We ran DFT (PBE) on KNaBe2N2 (Aea2) and found that its volume is 13.7 Å³ per atom. When the rubidium cadmium bromide RbCdBr3 (Pnma, no. 62) is calculated with HSEsol, the volume is 30.9 Å³ per atom. When the nickel aluminum chromium oxide NiAl2CrO6 (P1, no. 1) is calculated with r2SCAN+U, the volume is 9.0 Å³ per atom. When LaNi2Sn2 (P4/nmm) is calculated with r2SCAN meta-GGA, the volume is 20.3 Å³ per atom. We ran DFT (PBE) on the cesium manganese iodide Cs2MnI6 (Fm-3m, no. 225) and found that its volume is 44.6 Å³ per atom. When TaCo8 (I4/mmm) (no spin) is calculated with r2SCAN meta-GGA, the volume is 10.8 Å³ per atom. We ran DFT (PBE) on the niobium nickel boride Nb2Ni6B7 (P-3, no. 147) and found that its volume is 9.3 Å³ per atom. When WI2Cl4 (C2/m) is calculated with HSEsol, the volume is 32.0 Å³ per atom. When the gallium bismuth antimonide Ga4BiSb3 (I-42m, no. 121) is calculated with DFT (PBE), the volume is 30.8 Å³ per atom. We ran r2SCAN+U+rVV10 on Fe2OBr4 (C2/m, no. 12) and found that its volume is 28.9 Å³ per atom. We ran r2SCAN+U on layered LiCoO2 (R-3m, no. 166) (no spin) and found that its volume is 8.0 Å³ per atom. As measured, LiCoO2 (R-3m) has a volume of 8.06 Å³/atom (diffraction). We ran r2SCAN meta-GGA on Li3Hf4As5 (R-3m) (no spin) and found that its volume is 17.6 Å³ per atom. When the chromium arsenide Cr2As (P4/nmm, no. 129) is calculated with DFT (PBE), the volume is 13.4 Å³ per atom. When it is measured, the volume is 13.64 Å³/atom (diffraction). When the aluminum chromium oxide AlCrO3 (R3c, no. 161) is calculated with DFT (PBE), the volume is 9.3 Å³ per atom. We ran r2SCAN meta-GGA on Be5NiN3 (P-6m2) and found that its volume is 7.5 Å³ per atom. We ran r2SCAN+U on the copper chromium fluoride Cu4CrF15 (C2/c, no. 15) and found that its volume is 11.0 Å³ per atom. We ran DFT (PBEsol) on LiSb(BO3)2 (P63/m, no. 176) and found that its volume is 10.1 Å³ per atom. We ran r2SCAN+U on Ag2Fe3O2F7 (Ima2) and found that its volume is 12.7 Å³ per atom. When the cesium thorium fluoride Cs2ThF6 (C2/m, no. 12) is calculated with DFT (PBEsol), the volume is 21.1 Å³ per atom. When Cs2TeO4 (P-3m1, no. 164) is calculated with DFT (PBE), the volume is 26.0 Å³ per atom. When SrCaFeNbO6 (F-43m, no. 216) is calculated with r2SCAN+U, the volume is 12.4 Å³ per atom. When the calcium lanthanum iron oxide CaLaFe2O6 (R-3, no. 148) is calculated with r2SCAN+U, the volume is 11.5 Å³ per atom. Experimentally, CaLaFe2O6 (P-1) has a volume of 12.11 Å³/atom (diffraction). When Li5Ta2S7 (Cm) (no spin) is calculated with r2SCAN meta-GGA, the volume is 18.1 Å³ per atom. We ran r2SCAN+U on calcite-type MgCO3 and found that its volume is 9.3 Å³ per atom. Measurements on it find a volume of 9.31 Å³/atom (diffraction).